Simulation summary

| formula | symmetry | case | method | remark | result | measured |
|---|---|---|---|---|---|---|
| face-centered cubic palladium | - | at 6 gigapascals | r²SCAN+SOC | - | average volume per atom 14.5 Å³/atom | Pd (Fm-3m) at ambient pressure: volume 14.71 Å³/atom (diffraction) |
| tetragonal CrTiN₂ | P4/mmm, No. 123 | +1.2% uniaxial strain parallel to [001] | r²SCAN | - | net magnetic moment μ 0.64 μB per atom | - |
| tetragonal LuFe₂Pb₂ | I4/mmm, No. 139 | - | SevenNet-0 (machine-learned potential) | doubtful: it relaxed to a cell whose proportions differ from the given one's by over 8% | wavenumber of the lowest-lying optical phonon at the Brillouin zone centre (negative if imaginary) 52.73 1/cm | - |
| anatase hafnium oxide | - | - | LDA | doubtful: it includes the strain energy of another functional's geometry | heat of formation -3.83 eV atom⁻¹ | HfO2 (phase not stated): formation enthalpy -1145 kJ/mol (298 K) |